| Compound | Symmetry | System | measured | Functional | Remark | Result |
|---|---|---|---|---|---|---|
| WTeReS9 | P3m1, trigonal | - | - | PBEsol | - | atomic volume 28.6 Å3/atom |
| MgCdW2O8 | P2 | +3.6% uniaxial strain along [001], other dimensions held | - | MS2 | doubtful | hole effective mass (harmonic mean over directions) 1.893 m_e |
| Bi3Ga2In | P3m1, trigonal | - | - | LDA | - | density of states N(E) averaged over approximately EF ± 0.2 eV 0.142 states/eV per atom |
| antifluorite beryllium carbide | - | uniaxial strain ε = +1.5% along [110] | unstrained Be2C (Fm-3m): volume 6.77 Å³/atom (diffraction) | PBEsol | - | atomic volume 6.8 Å3/atom |